At the revPBE level, β-GaS shows a calculated smallest direct gap of 1.765 eV. Experimentally, GaS (P63/mmc) has a smallest direct gap of 3.05 eV (hexagonal).

According to BKS (force field), beta-tridymite SiO2 (P63/mmc) (-1% biaxial strain in the (11-20) plane) has an average volume per atom of 16.8 Å3/atom. In experiments on unstrained SiO2 (P63/mmc), the volume is 15.23 Å³/atom (diffraction).

According to WC, BaSrW2O8 (I-4) (remark: doubtful) has a m_e* of 1.95 m_0.

According to DFT-PBEsol, CaZrTa2O8 (C2) (-1% biaxial strain in the (100) plane) has an average volume per atom of 11.4 Å3/atom.

At the DFT-PBEsol level, Zn5S4Se (R3m) (+2% uniaxial strain along [0001], other dimensions held) shows a ⟨d_NN⟩ of 2.351 Å, a shortest Se–neighbor distance in the first coordination shell of 2.409 Å and a longest Se–neighbour distance in the first coordination sphere of 2.466 Å.

At the DFT-PBE level, GaAl2P2As (Cm) (+1% biaxial strain in the (001) plane) shows a strain energy E_s of 2.265 meV atom⁻¹ and an average of the two in-plane principal stresses (tension taken as positive) of 1.688 GPa.

According to DFT-PBE, Rb3CsCl3I (No. 221) has an average volume per atom of 43.6 Å3/atom.

According to rev-vdW-DF2, Ge2SSe (No. 31) has a lattice parameter along the a axis of 3.787 Å, a unit-cell parameter b of 10.82 Å, a mass per unit volume of 4.769 g/cm³ and a ⟨d_NN⟩ of 2.514 Å.

At the DFT-PBEsol level, ZrSi5C3Ge3 (No. 6) (under an applied pressure of 8 GPa) shows a lattice parameter along the a axis of 7.395 Å, a unit-cell parameter b of 2.952 Å, a lattice constant c of 8.163 Å, a mass per unit volume of 4.675 g/cm³, a ⟨d_NN⟩ of 2.020 Å and a shortest Ge–neighbor distance in the first coordination shell of 2.342 Å.

At the DFT-PBEsol level, CdSbS2Br (C2/m) (+3% uniaxial strain along [100]) shows an average volume per atom of 24.2 Å3/atom. Experiment gives unstrained CdSbS2Br (C2/m) a volume of 24.56 Å³/atom (293 K, diffraction).

At the optB86b-vdW level, GeSe2 (No. 137) (in the GeS2 lattice) shows a calculated smallest direct gap of 0.429 eV. In the lab, unstrained GeSe2 (P21/c) shows a band gap of 2.5 eV (crystalline).

At the PBE+U level, intermetallic Gd3Ni8Al (No. 194) shows a lattice parameter along the a axis of 5.093 Å and a lattice constant c of 16.11 Å.